| Formula | Symmetry | System | measured | Functional | Result |
|---|---|---|---|---|---|
| PbBiO2Br | P4/mmm | - | - | r2SCAN+rVV10 | D_calc 8.68 g/cm3; E_coh per atom 3.93 eV atom⁻¹ |
| NaCuFe2S4 | Pc | transition: Curie | - | r2SCAN fit to orders, Monte Carlo | Curie point from a fit to magnetic orderings 1018 K |
| RhIrPt | I4mm | - | - | r2SCAN with spin-orbit coupling | mean spin-splitting energy ⟨ΔE⟩ at EF (r²SCAN) 39 meV |
| LiAl4 | F-43m | - | - | r2SCAN | D_calc 1.75 g/cm3; energy relative to the most stable decomposition products 295 meV per atom; E_coh per atom 2.97 eV atom⁻¹; D(EF) 0.45 per eV per atom |
| LuPt2Si2 | C2/m | - | LuPt2Si2 (I4/mmm): volume = 16.67 Å³/atom (diffraction) | r2SCAN | atomic volume 17 Å^3/atom |
| aluminium metaphosphate (AlP3O9) | R32 | - | - | DD-r2SCANH | minimum direct energy gap less the fundamental gap with the dielectric-dependent hybrid DD-r²SCANH 0.00 eV |
| Mg(HF)2(BF4)2 | P21/c | - | - | r2SCAN+rVV10 | D_calc 2.47 g/cm3; energy relative to the most stable decomposition products 5 meV per atom; E_coh per atom 4.74 eV atom⁻¹ |
| CsPd2F5 | Imma | - | - | PBE | ΔHf -1.6 eV atom⁻¹ |
| cadmium metagermanate (CdGeO3) | R-3c | - | - | HSE06 | computed bandgap 2.9 eV |
| LiRuF4 | P21/c | - | - | HSE06 | computed direct band gap 2.86 eV |
| CuBS2 | P-4m2 | - | - | r2SCAN | magnetization M 0.0 μB/atom |
| beryllium diiodide (BeI2) | I-42d | non-spin-polarized | BeI2 (phase not stated): formation enthalpy = -192.5 kJ/mol (298.15 K) | r2SCAN+rVV10 | ΔHf -0.6 eV atom⁻¹ |
| TlLaCo2O6 | P21 | - | - | r2SCAN+U | D_calc 8.22 g/cm3; energy relative to the most stable decomposition products 64 meV per atom |
| Y4Ru7Si6 | Im-3m | - | - | the learned potential PET-MAD, at its own relaxed structure and not DFT's | equilibrium volume V0 from a machine-learned potential 16.36 Å^3/atom; E_f (MLIP) -0.775 eV atom⁻¹; ΔE above competing phases (ML potential) 128 meV per atom |
| Cs2TiI6 | Fm-3m | - | - | PBE | D_calc 4.31 g/cm3; energy relative to the most stable decomposition products -16 meV per atom; E_coh per atom 2.77 eV atom⁻¹ |
| Lu7Pd2Te2 | Imm2 | - | - | PBE | D_calc 9.89 g/cm3; energy relative to the most stable decomposition products -15 meV per atom; E_coh per atom 4.57 eV atom⁻¹; D(EF) 0.83 per eV per atom |